* NaBiO2(0 1 0) surface (C2/c, No. 15): r2SCAN meta-GGA surface energy 0.2 J/m²
* Cu3GeS4 (Pmn21): r2SCAN meta-GGA volume 18 Å³ per atom [measured: Cu3GeS4 (C2/c): volume = 28.57 Å³/atom (296 K, diffraction)]
* Sc2GeSe (I41/amd), (101) surface: r²SCAN+rVV10 work function 3.7 eV
* Ta44MnB90 (C2/m): DFT (PBEsol) density 12.27 g/cm³, energy above competing phases 37 meV/atom, states at Fermi level 0.31 per eV per atom
* SrInP (P4/nmm): rev-vdW-DF2 net moment 0.0 μB per atom
* ZnSbO3 (R3, No. 146): r²SCAN+rVV10 net moment 0.0 μB per atom
* NiMn2S4(1 1 0) surface (Imma, No. 74): r2SCAN meta-GGA adsorption energy of whole CH4 in r2SCAN -0.07 eV
* Rh7TaSe36Cl24 (P1): r²SCAN+rVV10 bulk modulus 16 GPa
* CuAu-ordered GaAlAs2: HSE06 hybrid DFT calculated band gap 1.8 eV
* BaZnIn3 (I4mm), (112) surface: RPBE (remark: relaxed again to a volume 8% larger than its try's) adsorption energy of N by RPBE 0.83 eV
* B2 LuZn: r2SCAN meta-GGA density 9.57 g/cm³, energy above competing phases -64 meV/atom, cohesive energy 3.26 eV/atom, states at Fermi level 0.63 per eV per atom
* Hf2MoIr(3 1 1) surface (Fm-3m, No. 225): the study of adsorption in HSE06+D4 (starting from r²SCAN's structures) adsorption energy of H by HSE06+D4 -1.20 eV
* chalcopyrite AIS (I-42d, No. 122): a fit to the RPA's screening (on r²SCAN's bands) inverse range of the screening 1.23 Å⁻¹
* MnFeAs(11-21) surface (P-62m, No. 189): BEEF-vdW, on RPBE's structures adsorption energy of O by BEEF-vdW -0.76 eV
* Co3Pb5Ge(1 1 0) surface (C2/m, No. 12): r2SCAN meta-GGA surface energy 0.7 J/m²
* Ho2Al3Si2(1 1 -2) surface (C2/m, No. 12): r2SCAN meta-GGA surface energy 1.1 J/m²